Simulation summary

Calculations on ordered HfSe0.75S1.25 (Cm, No. 8) with PBE+D3(BJ) yield a calculated band gap of 0.60 eV. With HSE03, we obtain for the (001) face of PbCl2-type thorium disulfide (Pnma, No. 62) (4.3 Å thin film) a calculated band gap of 3.87 eV. With HSE06@PBE, we obtain for the (11-20) face of ordered ZnS0.75Se0.25 (P3m1, No. 156) (7.6 Å thin film) a calculated band gap of 3.74 eV. In the lab, bulk Cs2TeI6 (Fm-3m) shows a band gap of 1.5 eV (powder, 300 K, UV-vis absorption). Calculations on the (111) face of vacancy-ordered double perovskite cesium tellurium iodide (6.7 Å thin film) with PBE0@PBE yield a calculated band gap of 2.99 eV. Calculations on B2SbAs (P-4m2, No. 115) with HSE06 yield a calculated band gap of 1.48 eV. Experimentally, bulk Ni (Fm-3m) has a band gap of 0 eV (a metal, no gap). Calculations on the (001) face of fcc nickel (21.1 Å thin film) with GGA-PBE yield a calculated band gap of 0.00 eV. With r²SCAN, we obtain for Zr2Pd12GeSi3 (P-6, No. 174) a calculated band gap of 0.00 eV. With HSE03, we obtain for ordered Mg0.75Cd0.25S (Pm-3m, No. 221) a calculated band gap of 1.32 eV. With HSE06@PBE, we obtain for the (010) face of ordered Sn0.5Ge0.5O2 (Cmmm, No. 65) (13.1 Å thin film) a calculated band gap of 2.52 eV. With GGA-PBE, we obtain for the (11-20) face of PbSnSi6 (R3m, No. 160) (4.1 Å thin film) a calculated band gap of 0.00 eV. Calculations on Cu2InAlO4 (P-3m1) with HSEsol yield a calculated band gap of 1.92 eV. Calculations on a sheet of Mg3BrCl5 with HSE06 yield a calculated band gap of 7.04 eV. Calculations on PtSnSe4 (C2/m, No. 12) with GGA-PBE yield a calculated band gap of 0.00 eV. Experimentally, Sb2S3 (Pnma) has a band gap of 1.72 eV (stibnite). Calculations on Sb2S3 (Pnma) with r²SCAN+D3(BJ) yield a calculated band gap of 1.34 eV. Calculations on the (11-20) surface of GaAl2P3 (P3m1) (3.8 Å film) with HSE06@PBE yield a calculated band gap of 2.90 eV. With LDA, we obtain for the (010) face of Cu5Ni (C2/m, No. 12) (7.5 Å thin film) a calculated band gap of 0.00 eV. Experimentally, bulk AgO4I (I41/a) has an optical gap of 1.69 eV (powder, direct, UV-vis diffuse reflectance). With HSE06, we obtain for the (100) surface of AgO4I (I-42m) (7.8 Å film) a calculated band gap of 1.49 eV. When bulk FeZr2 (I4/mcm) is measured, the band gap is 0 eV (a metal, no gap). Calculations on the (101) face of C16 FeZr2 (10.4 Å thin film) with GGA-PBEsol yield a calculated band gap of 0.00 eV. Calculations on NbMoIr2Si2 (Pmc21) with RPBE yield a calculated band gap of 0.00 eV. Calculations on a sheet of InTeI (P21/c) (2 layers) with HSE06@PBE yield a calculated band gap of 1.88 eV. Calculations on the (0001) surface of SiSn (P-6m2) (21.1 Å film, hydrogen-capped) with HSE06 (remark: doubtful: differences from other cells or methods may come from unequal k-meshes, smearings or other settings) yield a calculated band gap of 0.71 eV. With GGA-PBE, we obtain for the (010) face of MoW2N3 (Cm, No. 8) (5.7 Å thin film) a calculated band gap of 0.00 eV. Calculations on a (110) film of NaBi (about 12 Å thick ({100} on the underlying cubic axes), with Cd for the outermost Na) with WC yield a calculated band gap of 0.00 eV. Experiment gives AlP (F-43m) a band gap of 2.45 eV (300 K, indirect). Calculations on cubic aluminum phosphide with HSE06 yield a calculated band gap of 2.43 eV. Calculations on the (110) surface of NiCoPtAl3 (P4mm) (6.1 Å film) with GGA-PBE yield a calculated band gap of 0.00 eV. With GGA-PBE, we obtain for the (100) face of ordered W0.5Mo0.5 (Cmmm, No. 65) (11.1 Å thin film) a calculated band gap of 0.00 eV. Measurements on bulk ZnS (2H, P63mc) find a band gap of 3.91 eV (2 K, gap at Gamma). With PBE+D3(BJ), we obtain for the (11-20) face of hexagonal zinc sulfide (11.3 Å thin film) a calculated band gap of 2.63 eV. Calculations on GeSiO4 (Pc) with HSE06@PBE yield a calculated band gap of 6.50 eV. When Si0.5Ge0.5 (alloy, amorphous) is measured, the optical gap is 1.43 eV (film, hydrogenated a-Si,Ge:H, about 50 at.% Ge, magnetron sputtered, Tauc plot). With HSE06@PBE, we obtain for ordered Si0.5Ge0.5 (P3m1, No. 156) a calculated band gap of 0.99 eV. In experiments on bulk C (diamond, Fd-3m), the band gap is 5.45 eV (298 K). Calculations on the (110) face of cubic diamond (carbon) (20.1-Å-thick slab passivated with hydrogen) with HSE06@PBE yield a calculated band gap of 2.67 eV. With revPBE, we obtain for the (010) face of NbTiSiGe (Cm, No. 8) (7.2 Å thin film) a calculated band gap of 0.00 eV. Calculations on the (010) face of ordered Hf0.5Zr0.5O2 (Pc, No. 7) (10.5 Å thin film) with PBE0@PBE yield a calculated band gap of 6.56 eV.